crystal  symmetry  system  method  remark  result  observed
RbNa$_{3}$Li$_{12}$Si$_{4}$O$_{16}$  I4/m  -  r²SCAN  -  magnetic moment per atom 0.00 μB per atom  -
ZnBeGe$_{2}$N$_{4}$  Pc  temperature: 300  Boltzmann equation in PET-MAD, on a structure that the potential relaxed and DFT didn't  -  mean LTC at room temperature (phonon Boltzmann equation, machine-learned force field) 43.80 W/(m K); phonon thermal conductivity in the direction of highest conductivity at room temperature from Boltzmann transport calculations with an ML potential 44.85 W/(m K); smallest principal value of the MLIP-based BTE lattice thermal conductivity tensor at room temperature 42.48 W/(m K); ratio of maximum to minimum directional lattice thermal conductivity at room temperature from the Boltzmann transport equation with a machine learning interatomic potential 1.06; directionally averaged lattice thermal conductivity κ$_{L}$ of the isotopically pure crystal at room temperature from the phonon BTE with an ML potential 48.81 W/(m K); MLIP-BTE average phonon linewidth normalized by frequency at room temperature 0.40 %  -
Ga4Cu3NdO12  Im-3, #204  -  r2SCAN+U  4f moments left out  magnetic moment per atom 0.00 μB per atom  -
Pr2NiIr3  R-3m  (10-11) surface, no spin  r²SCAN  -  γ$_{surf}$ 1.75 J/m²  -
Sr3Ag2In3  Cmcm  -  r²SCAN  -  mass per unit volume 5.78 g/cm^3; signed distance to the hull of all other phases (positive above) 37 meV per atom; atomisation energy per atom 2.74 eV per atom; N(E$_{F}$) 0.66 per eV per atom  -
HfZr$_{2}$N$_{3}$  P$\bar{3}$m1  isolated Y impurity  r²SCAN  -  solution enthalpy ΔH$_{sol}$ of yttrium -2.76 eV; enthalpy of dissolution per Y atom at saturation 0.04 eV; Y solute misfit volume ΔV 4.9 Å³  -
Sc$_{5}$Se$_{7}$  P$\bar{1}$  -  r2SCAN+rVV10  -  shear modulus G 42 GPa; Young's modulus (Y) 103 GPa  -
CaFe$_{6}$Al$_{6}$  Immm  -  r²SCAN  -  bulk elastic modulus 115 GPa  -
TaVC  P2$_{1}$/m  -  r²SCAN  -  bulk elastic modulus 243 GPa  -
LuPtP  P$\bar{6}$m2  -  r²SCAN  -  mass per unit volume 12.22 g/cm^3; signed distance to the hull of all other phases (positive above) -23 meV per atom; atomisation energy per atom 5.88 eV per atom; N(E$_{F}$) 0.32 per eV per atom  -
ZnIn2SnO6  Ibca  -  HSE  -  theoretical smallest direct gap 2.69 eV; theoretical SOC-corrected band gap 2.69 eV  -
copper(II) aluminate  Fd$\bar{3}$m  -  r²SCAN  -  enthalpy of formation -2.51 eV per atom  formation enthalpy -1824 kJ/mol (powder, DSC of the reaction with CO)
PtSbTe  P213  -  r²SCAN  -  magnetic moment per atom 0.00 μB per atom  -
PdGa$_{5}$  I4/mcm  -  r²SCAN  -  enthalpy of formation -0.22 eV per atom  -
Bi$_{15}$InV$_{16}$O$_{64}$  I$\bar{4}$m2  -  GGA-PBEsol  -  mass per unit volume 6.24 g/cm^3; signed distance to the hull of all other phases (positive above) 7 meV per atom  -
orthorhombic platinum monogermanide(011) surface  -  -  r²SCAN  -  γ$_{surf}$ 0.96 J/m²  -
CaY2Te4  P2/m  -  r2SCANh  -  V/N 34.9 Å^3/atom  -
La$_{3}$InN  Cmcm  neutral $\mathrm{V_{N}}$ center  r²SCAN  -  change in total cell magnetization due to one vacancy 0.00 μB  -
Mg$_{3}$CdS$_{4}$(021) surface  Cmmm  -  r2SCAN+rVV10  -  γ$_{surf}$ 0.59 J/m²  -
Cd$_{3}$BeTe$_{4}$(100) surface  P$\bar{4}$3m  -  r²SCAN  -  γ$_{surf}$ 0.40 J/m²  -
V$_{2}$Mo$_{2}$O$_{11}$(001) surface  P2$_{1}$/m  -  r2SCAN+U  -  γ$_{surf}$ 0.29 J/m²  -
Ca4Os6O19  I23  -  r²SCAN  -  magnetic moment per atom 0.00 μB per atom  -
Mg2Si2As3P  C2  -  HSE  -  theoretical smallest direct gap 1.83 eV  -
NaCu$_{5}$Br$_{12}$($\bar{1}$11) surface  P$\bar{1}$  -  the study of adsorption in HSE06+D4 (starting from r2SCAN+rVV10's structures)  -  HSE06-D4 adsorption energy of CO -0.15 eV  -
C15 PuNi$_{2}$  -  -  r²SCAN  -  site magnetic moment (max.) 4.66 μB; magnetisation μ$_{0M}$ 0.00 T; absolute spin polarisation at the Fermi level 0.00 %; magnetic energy difference ΔE = E$_{other}$ − E$_{FM}$ (lowest-energy other order) -143 meV per magnetic atom  -
CoNiSi(001) surface  Pnma  -  r²SCAN  -  γ$_{surf}$ 2.23 J/m²  -
MgV$_{4}$O$_{10}$  P2$_{1}$/m  -  HSE  -  theoretical E$_{g}$ 2.10 eV  -
wurtzite ZnO  P63mc  Na on Zn's site  r2SCAN, against HSE06's band edges  -  acceptor ionization energy 0.68 eV; depth of the deepest CTL from the closest band edge 0.68 eV  -
BaGd2MgO5  P4/mbm  -  HSE  -  theoretical smallest direct gap 3.99 eV; theoretical SOC-corrected band gap 3.99 eV  -
wurtzite-kesterite Ag$_{2}$ZnSiS$_{4}$  -  -  r2SCAN+rVV10  -  mass per unit volume 4.42 g/cm^3; signed distance to the hull of all other phases (positive above) -12 meV per atom; atomisation energy per atom 3.75 eV per atom  density 4.366 g/cm³ (monoclinic, calculated from X-ray cell)
CeNiB$_{4}$(111) surface  I4/mmm  no spin  r2SCAN+rVV10  -  work function 3.93 eV  -
RuMo2Se4  P-1  neutral Mo vacancy  r2SCAN+rVV10  -  change in total cell magnetization due to one vacancy 0.00 μB  -